- Be-Zr-Ir-Al compound BeZrIrAl (No. 111): r2SCAN mean atomic volume 15.2 Å³ per atom
- ZnGaAsS (No. 160), ε_biax = -0.8% in the (0001) plane: HSE06 mean atomic volume 21.3 Å³ per atom
- BaSrAg2P2 (barium strontium silver phosphide) (No. 164): LDA mean atomic volume 23.0 Å³ per atom
- SrPtF6 (strontium platinum fluoride) (No. 225), ε_biax = +4.5% in the (001) plane: r2SCAN mean atomic volume 22.2 Å³ per atom
- infinite-layer nickelate GdNiO2: HISS mean atomic volume 11.9 Å³ per atom
- Co-Ag compound CoAg3 (No. 221): AM05 mean atomic volume 15.2 Å³ per atom
- Ti8Al4CN3 (No. 164), under uniaxial strain of -2% in the [1-100] direction: PBEsol mean atomic volume 12.9 Å³ per atom
- C26H17F2NO4 (No. 2), at p = 2 GPa: r2SCAN+D3(BJ) mean atomic volume 8.7 Å³ per atom [measured: C26H17F2NO4 (P-1) at ambient pressure: volume = 10.11 Å³/atom (173 K, diffraction)]
- FeBiO4 (iron bismuth oxide) (No. 88), at p = 1.5 GPa: MACE-MPA-0 (machine-learned potential) (remark: doubtful: this method may have relaxed the cell to another structure than the given one) mean atomic volume 11.6 Å³ per atom
- RbCuMnTe2 (rubidium copper manganese telluride) (No. 119), under uniaxial strain of -1.2% in the [001] direction: SCAN+rVV10 mean atomic volume 28.1 Å³ per atom
- Hf-Cr-Al compound HfCr4Al3 (No. 123): PBEsol mean atomic volume 14.4 Å³ per atom
- Zn2In3MnS8 (zinc indium manganese sulfide) (No. 166): SevenNet-l3i5 (machine-learned potential) mean atomic volume 21.3 Å³ per atom